{"formula": "tetragonal Fe₂Co₃Pd₃ intermetallic", "sg": "P-4m2", "xc": "PBE", "electronic density of states near the Fermi level (within about 0.2 eV) [states/eV per atom]": 0.772, "spin polarisation in the vicinity of the Fermi level [%]": -62.50, "largest atomic spin magnetic moment [μB]": 3.107}
{"formula": "triclinic lithium gallium molybdenum oxide (LiGaMo₂O₈)", "sg": "P-1", "experimental value": "volume 12.93 Å³/atom (293 K, diffraction)", "xc": "r2SCAN", "volume [Å³ per atom]": 13}
{"formula": "tetragonal ordered Hf₀.₂₅Zr₀.₇₅O₂", "sg": "P-4m2", "xc": "PBE", "volume [Å³ per atom]": 11}
{"formula": "antiperovskite TlY₃C", "xc": "HSE06", "calculated band gap [eV]": 0.0}